| formula | space group | method | remark | longitudinal speed of sound in a polycrystal [km/s] | transverse speed of sound in a polycrystal [km/s] | elastic Debye temperature [K] | expt. |
|---|---|---|---|---|---|---|---|
| Ba4Mg4Pb3Ge | I4mm | PBEsol | - | 3.186 | 1.881 | 195.9 | - |
| triclinic GaAl₄N₃As₂ | P1 | PET-OMat-S+D3(BJ) (machine-learned potential) | - | 7.185 | 4.115 | 558.3 | - |
| rhombohedral Co₂RuLa | R3m | PBEsol | - | 4.588 | 2.344 | 297.1 | - |
| monoclinic Zn₂AgCu₃Sr₄ | Cm | PBEsol | - | 3.394 | 1.821 | 209.4 | - |
| triclinic GaAlIn₂Se₆ | P1 | PBEsol | - | 3.174 | 1.797 | 199.5 | - |
| orthorhombic Sc₄Sb₂PS | Cmmm | HSE06 | - | 5.754 | 3.365 | 396.8 | - |
| cubic IrBa₂O₆ | Fm3̄m | SevenNet-l3i5 (machine-learned potential) | - | 3.285 | 1.585 | 210.3 | - |
| orthorhombic Sr₂Ba₂SeTe₃ | Cmmm | AM05 | - | 3.487 | 2.011 | 197.6 | - |
| W2Co3Pt4 | C2/m | PBEsol | - | 5.104 | 2.746 | 383.2 | - |
| spinel Mg₂GeO₄ | - | r2SCAN | - | 8.645 | 4.999 | 766.9 | longitudinal speed of sound 8.54 km/s (spinel, polycrystal), transverse speed of sound 4.9 km/s (spinel, polycrystal) |
| Sr2ZrMnO6 | Fm-3m | MACE-MPA-0 (machine-learned potential) | not the ground state | 6.901 | 3.876 | 547.7 | - |
| monoclinic Sn₄La₄ZnMg₃ | C2/m | PBEsol | doubtful: it relaxed to a cell whose proportions differ from the given one's by over 8% | 4.130 | 2.396 | 263.0 | - |
| orthorhombic Ir₇Fe₅ | Cmmm | r2SCAN | not the ground state | 4.384 | 1.758 | 249.2 | - |
| monoclinic Sc₃Y₃C₂ | C2 | PBEsol | doubtful: it relaxed to a cell whose proportions differ from the given one's by over 8% | 5.359 | 3.124 | 370.3 | - |
| cubic RhMo₃ | Pm3̄n | PET-OMat-S (machine-learned potential) | - | 5.762 | 2.750 | 370.3 | - |
| Al3InGa4P6Sb2 | Pm | PET-OMat-S (machine-learned potential) | - | 5.350 | 3.057 | 352.6 | - |
| cubic Ra₃BaF₈ | Pm3̄m | PBEsol | - | 3.703 | 1.901 | 231.0 | - |
| cubic Sn₂Pd | Fm3̄m | PET-MAD-S 1.6 (machine-learned potential) | - | 3.599 | 1.591 | 188.3 | Sn2Pd (tetragonal, I41/acd): Debye temperature 172.2 K (calorimetric, low-temperature heat capacity) |
| Co2Pt2NiAl5 | Amm2 | r2SCAN | - | 5.677 | 3.009 | 427.6 | - |
| orthorhombic In₃Hg₂ZnBa₆ | Immm | r2SCAN | - | 2.699 | 1.551 | 153.4 | - |
| cubic AlAgAuY | F4̄3m | PET-OMAD-S (machine-learned potential) | - | 3.402 | 0.923 | 117.4 | - |
| monoclinic Sn₃Ba₄Ge₉ | Cm | PBEsol | - | 3.692 | 2.169 | 244.2 | - |
| rhombohedral Cu₂Pt₆CaBa₃ | R3m | PBEsol | - | 3.666 | 1.825 | 226.4 | - |
| tetragonal RhIr₂Cr | I4̄m2 | PBEsol | - | 5.974 | 3.511 | 488.9 | - |